## zinc-blende AlSb, substitutional tin on the antimony site (Sn$_\text{Sb}$), 1 in 16
revPBE+D3 results
remark: doubtful: it includes the strain energy of another functional's geometry
substitution energy E$_{sub}$: 1.03 eV

## rhombohedral GeTe, (11$\bar{2}$0) slab, 12.5 Å film
DFT (PBEsol) results
γ$_{surf}$: 0.34 J m⁻²

## GaAl3Sb4 (R3m), (11-20) surface, 6.5 Å film
PET-OMat-S (machine-learned potential) results
γ$_{surf}$: 0.53 J m⁻²

## Sn$_{2}$SiGeO$_{8}$ (Immm)
DFT (PBE) results
heat of formation: -1.62 eV per atom

## ZnCd3Te4 (Pm-3m)
DFT (r2SCAN) results
heat of formation: -0.33 eV per atom

## ScInNP (R3m), neutral phosphorus vacancy (V$_\text{P}$), 28-atom cell
HSEsol results
theoretical width of the largest electronic gap close to E$_{F}$: 0.943 eV
theoretical energy of the lowest unoccupied state relative to the highest occupied state: 0.082 eV
M$_{tot}$ per cell: 0.994 μB
maximum atom-resolved spin moment: 0.361 μB

## CdSnP2 (R3m), (11-20) surface, 8.5 Å film
PBE+D3(BJ) results
E$_{vac}$ − E$_{VBM}$: 5.07 eV

## Ga3AlN4 (P3m1)
PET-OMAD-S (machine-learned potential) results
average volume per atom: 11.2 Å³ per atom

## Co$_{9}$S$_{8}$ (Fm$\bar{3}$m), substitutional nickel on the cobalt site (Ni$_\text{Co}$) (6-fold site), 1 in 18
DFT (PBEsol) results
substitution energy E$_{sub}$: 0.47 eV

## Al$_{2}$B$_{3}$P$_{5}$ (Cm), (010) slab, 5.1 Å film
DFT (PBEsol) results
CBM depth below vacuum: 4.95 eV

## Zn$_{3}$CdO$_{4}$ (P3m1), (11$\bar{2}$0) slab, 6.7 Å film
r2SCAN+D3(BJ) results
E$_{vac}$ − E$_{VBM}$: 6.12 eV

## chalcopyrite CdGeAs$_{2}$ (I$\bar{4}$2d), (110) slab, 8.4 Å film
DFT (PBE) results
remark: doubtful: it includes the strain energy of another functional's geometry
γ$_{surf}$: 0.48 J m⁻²

## tetragonal ZrOS (P4/nmm), neutral lithium interstitial (Li$_\text{i}$), 24-atom cell, from the pure elements
revPBE results
remark: doubtful: it includes the strain energy of another functional's geometry
defect formation enthalpy ΔH$_{f}$: 1.87 eV

## Ag$_{2}$Sc (I4/mmm), (100) slab, 5.4 Å film
DFT (PBE) results
electron work function: 3.76 eV

## TaYO$_{4}$ (P2$_{1}$/c), (001) slab, 3.8 Å film
DFT (PBE) results
E$_{vac}$ − E$_{VBM}$: 6.12 eV

## Ta$_{2}$O$_{5}$ (Cmmm), (010) slab, 19.4 Å film
PBE0@PBE results
theoretical minimum direct band gap: 4.497 eV
observed: bulk Ta2O5 (Amm2): band gap 4.0 eV (powder, diffuse reflectance)